Calculated properties

Q: What does PBE+U give for orthorhombic CsRbMn2F10 [Pmc21]?
A: The average volume per atom is 18 Å³/atom.

Q: What does DFT (LDA) give for trigonal Al2InN3 [P-3m1]?
A: The average electron effective mass is 0.36 m0.

Task: estimate the DFT-r2SCAN result for tetragonal Bi2ScAlO6 [P4/mmm] (pressurized to 8 GPa).
Answer: ΔV/V0 -3.937 %

Task: estimate the WC result for cubic PbTe (lead monotelluride) [Fm-3m] (pressurized to 4 GPa).
Answer: theoretical minimum direct band gap 0.564 eV
Experimentally, PbTe (rocksalt, Fm-3m) at ambient pressure has a smallest direct gap of 0.32 eV (300 K).

Task: estimate the vdW-DF-cx result for orthorhombic Re2FeCu [Pmm2] (-3.6% axial strain along [001] at fixed cross-section).
Answer: DOS within ~0.2 eV of EF 0.772 states/eV per atom, Fermi-surface average of vF 3.743 10⁵ m/s, spin polarization around the Fermi energy -4.78 % and highest spin magnetic moment among all atomic sites 1.472 μ_B

Q: What does RPBE give for Mn3SnC [Pm-3m]?
A: The DOS within ~0.2 eV of EF is 0.805 states/eV per atom, the spin polarization around the Fermi energy is -34.29 % and the highest spin magnetic moment among all atomic sites is 1.154 μ_B.
In experiments on it, the ordered moment is 2.4 μB (cubic antiperovskite, powder, for Mn, neutron diffraction).

Q: What does DFT (LDA) give for a freestanding sheet of ScTeCl (+2% uniaxial strain along the shortest lattice vector, other dimensions fixed)?
A: The EA is 5.1 eV.

Task: estimate the Stillinger-Weber (force field) result for a freestanding sheet of WS2 (tungsten(IV) sulfide) (under an in-plane biaxial strain of +1.5%).
Answer: energy relative to the unstrained structure 5.978 meV per atom and mean normal membrane stress (tension positive) 2.186 N/m

Task: estimate the GW (G0W0 from PBE) result for ScInN2 [P4/mmm] (+1% uniaxial strain along [110]).
Answer: theoretical minimum direct band gap 1.183 eV

Task: estimate the DFT-PBEsol result for Sr2NbSnO6 [P4/mmm].
Answer: average volume per atom 13 Å³/atom

Q: What does DFT-PBE give for tetragonal WMoO6 [P4/n] (-2.25% axial strain along [100] at fixed cross-section)?
A: The average nearest-neighbor distance is 1.818 angstrom, the smallest first-neighbour distance of tungsten is 1.748 angstrom and the longest W–neighbour distance in the first coordination sphere is 1.918 angstrom.

Task: estimate the PBE+D3(BJ) result for CuInI4 [P2/m] (remark: doubtful).
Answer: G_Hill 7.91 GPa, polycrystalline Young's modulus (Hill) 21.03 GPa and ν (Hill average) 0.330